Computed values

hybrid DFT (HSE06) run on KScHf2O6 (space group Amm2) finished: computed band gap = 5.2 eV
DFT (PBE) run on GeTe2 (germanium ditelluride), two-dimensional crystal finished: computed band gap = 0.0 eV
HSE06@PBE run on HfZrO4 (space group Pmmn), +2.25% shear strain between [100] and [001] finished: computed band gap = 6.3 eV
WC run on Be (beryllium) (space group P6_3/mmc, no. 194), +1.6% (0001) biaxial strain finished: computed band gap = 0.0 eV [experimental value: unstrained Be (P63/mmc): band gap = 0 eV (a metal, no gap)]
DFT (PBEsol) run on VNb2Ta2N5 (space group C2/m, no. 12), 9 GPa finished: computed band gap = 0.0 eV
PW91 run on NiPdSi2 (space group Pmn2_1, no. 31) finished: computed band gap = 0.0 eV
PBE+D3(BJ) run on SnIn4Au3 (space group P4mm, no. 99) finished: computed band gap = 0.0 eV
HSE06@PBE run on GaB2N3 (space group Imm2, no. 44), +1.6% (001) biaxial strain finished: computed band gap = 4.3 eV